Compound; Symmetry; Case; experiment; Functional; Atomic volume [Å³/atom]
InTe; Fm-3m; -3% biaxial strain in the (111) plane; unstrained InTe (Fm-3m): volume = 29.22 Å³/atom (diffraction); vdW-DF-C09; 29.3
HgCdSeTe; Pmm2; -; -; GGA-PBE; 33.2
Al2AsP; P-4m2, no. 115; -; -; GGA-PBE; 22.2
D03 AlCu3; -; at 20 GPa; -; EAM (force field); 10.4
Se4SnZr; I-4, no. 82; -; -; MS2; 32.7
Pb2S2SeSn; I4/mmm, no. 139; -0.75% biaxial strain in the (001) plane; -; GGA-PBEsol; 25.5
InSc3; Pm-3m, no. 221; -; InSc3 (P63/mmc): volume = 23.13 Å³/atom (diffraction); PET-OMAD-S (machine-learned potential); 22.1
PbSnTe2; R-3m, no. 166; -; -; GGA-PBE; 34.2
AlGa2NP2; I-4m2, no. 119; -; -; DFT-LDA; 16.8
rock salt lanthanum monoselenide; -; +0.5% biaxial strain in the (001) plane; unstrained LaSe (Fm-3m): volume = 27.60 Å³/atom (diffraction); GGA-PBE; 28.7
LiInSi; F-43m; -; -; LAK; 20.9
Al3Pt2; P-3m1, no. 164; at 5 GPa; -; GGA-PBEsol; 15.4
AlB2-type magnesium diboride; P6/mmm, no. 191; -1.6% uniaxial strain along [0001]; unstrained MgB2 (P6/mmm): volume = 9.68 Å³/atom (diffraction); GGA-PBEsol; 9.3
fluorite-type platinum dialuminide; Fm-3m, no. 225; -; volume = 17.20 Å³/atom (diffraction); SevenNet-0 (machine-learned potential); 17.5
CaGe2MgO6; R-3, no. 148; -; -; GGA-PBEsol; 12.3
MoRu; P-3m1, no. 164; -; -; DFT-LDA; 14.1
GeSi; P3m1, no. 156; -; -; GGA-PBEsol; 21.3
carborundum; P3m1, no. 156; +1.5% biaxial strain in the (0001) plane; unstrained SiC (R3m): volume = 10.33 Å³/atom (diffraction); PBE+D3(BJ); 10.9
S2SbTa; P-6m2, no. 187; -; -; GGA-PBEsol; 20.3
body-centered cubic elemental sodium; -; -; volume = 37.98 Å³/atom (78 K, diffraction); GGA-PBE; 36.3
β-brass (CuZn); Pm-3m, no. 221; at 4 GPa; CuZn (Pm-3m) at ambient pressure: volume = 12.77 Å³/atom (diffraction); GGA-PBEsol; 12.0
AgBr4Cu3; Pm-3m, no. 221; -; -; GGA-PBEsol; 19.6
Al4SbP3; P-43m; -; -; DFT-LDA; 21.9
rock salt titanium(IV) carbide; -; -; volume = 10.13 Å³/atom (diffraction); vdW-DF-cx; 10.0